Simulation summary

CeFeCo [Imma] by DFT-r2SCAN → heat of formation -0.02 eV per atom
ZnLaCa2 [I4/mmm] by r²SCAN+rVV10 → heat of formation -0.15 eV per atom
beta-CoCsO2 by r²SCAN+U → heat of formation -1.41 eV per atom
potassium metatitanate [Cmcm] by r²SCAN+rVV10 → heat of formation -2.70 eV per atom [experiment: formation enthalpy = -1610 kJ/mol]
TaGe [Pnma] by DFT-r2SCAN → heat of formation -0.07 eV per atom
AgTiZr [I4mm] by DFT-r2SCAN → heat of formation -0.05 eV per atom
ZnRu5Si4 [R-3m] by DFT-r2SCAN → heat of formation -0.59 eV per atom
PdNiTe [Pnma] by DFT-r2SCAN → heat of formation -0.24 eV per atom
pyrochlore Zr2Tb2O7 by DFT-r2SCAN → heat of formation -3.80 eV per atom
calcium triflate [R-3] by r²SCAN+rVV10 → heat of formation -1.87 eV per atom
ErFeO3 orthoferrite by DFT-r2SCAN → heat of formation -2.86 eV per atom [experiment: formation enthalpy = -1397 kJ/mol, or -2.896 eV/atom (compiled experimental thermochemistry)]
ordered Mg0.4Cd0.2Zn0.4S [I-4m2] by DFT-HSE06 → heat of formation -1.16 eV per atom
AlZn2CuSe4 [I-4] by DFT-r2SCAN → heat of formation -0.80 eV per atom
SnHf3 [I4/mmm] by DFT-r2SCAN → heat of formation -0.27 eV per atom
AuInTe2 [I-42d] by r²SCAN+rVV10 → heat of formation -0.24 eV per atom
Hg2ZnO3 [Cmc21] by DFT-r2SCAN → heat of formation -0.70 eV per atom
FeSc2Si2 [C2/m] by DFT-PBEsol → heat of formation -0.84 eV per atom
Li2Ga3SbO8 [R-3m] by DFT-r2SCAN → heat of formation -2.03 eV per atom
RuCr8 [I4/mmm] by r²SCAN+rVV10 → heat of formation 0.05 eV per atom
Mo2WO8 [P-3m1] by r²SCAN+rVV10 → heat of formation -2.07 eV per atom
Hf4C3O [Cmmm] by DFT-r2SCAN → heat of formation -1.54 eV per atom
AlGaLa [I4_1md] by DFT-r2SCAN → heat of formation -0.68 eV per atom
Al7Ni5Y [Imm2] by DFT-r2SCAN → heat of formation -0.61 eV per atom
barium ditelluride [I4/mcm] by r²SCAN+rVV10 → heat of formation -1.43 eV per atom